First-principles data

## ScAuGe [P63mc]
DFT (PBEsol) results
V/N: 18.2 Å³ per atom
observed: volume 18.34 Å³/atom (diffraction)

## Rh2In3 [P-3m1], -2.4% uniaxial strain along [0001]
SCAN+rVV10 results
V/N: 18.6 Å³ per atom

## tetragonal ZrTaNb [I4mm]
r²SCAN-L results
V/N: 19.8 Å³ per atom

## HfBe2 [P6/mmm]
r²SCAN+SOC results
V/N: 13.0 Å³ per atom

## Cs3RbTe2 [P-4m2], -1.5% biaxial strain in the (001) plane
DFT (r2SCAN) results
V/N: 57.2 Å³ per atom

## K2NiF4-type rubidium tetrafluorozincate [I4/mmm]
rMS-RPBEl results
V/N: 18.6 Å³ per atom

## trigonal CaPtWO6 [P312]
vdW-DF-C09 results
V/N: 12.9 Å³ per atom

## monoclinic CdAlSbO [Cm]
DFT (r2SCAN) results
V/N: 22.5 Å³ per atom

## hexagonal TiPtGa [P63/mmc]
HISS+SOC results
V/N: 15.0 Å³ per atom

## trigonal Ge5SnS4Se2 [P-3m1]
HISS results
V/N: 21.6 Å³ per atom

## orthorhombic SrSnO3 (strontium tin oxide) [Cmcm]
DFT (LDA) results
V/N: 12.7 Å³ per atom
observed: SrSnO3 (Pnma): volume 13.13 Å³/atom (diffraction)

## tetragonal Ga2MoWO8F2 [P-4m2]
DFT (r2SCAN) results
V/N: 13.1 Å³ per atom

## TiNb2Ru5Al2 [P4/mmm]
hybrid DFT (HSE06) results
V/N: 14.4 Å³ per atom

## rhombohedral KLu2FeO6 [R-3]
DFT (r2SCAN) results
V/N: 13.7 Å³ per atom

## monoclinic AgCNS [C2/c], at a pressure of 4 GPa
DFT (PBEsol) results
V/N: 15.2 Å³ per atom
observed: AgCNS (C2/c) at ambient pressure: volume 18.00 Å³/atom (293 K, diffraction)

## tetragonal CaZnSi2N4 [I-4]
MS1 results
V/N: 11.4 Å³ per atom